Simulation summary

nickel disilicide [#225], under uniaxial strain of +1.2% in the [001] direction / RPBE / volume 14 Å³ per atom [observed: unstrained NiSi2 (Fm-3m): volume = 13.17 Å³/atom (diffraction)]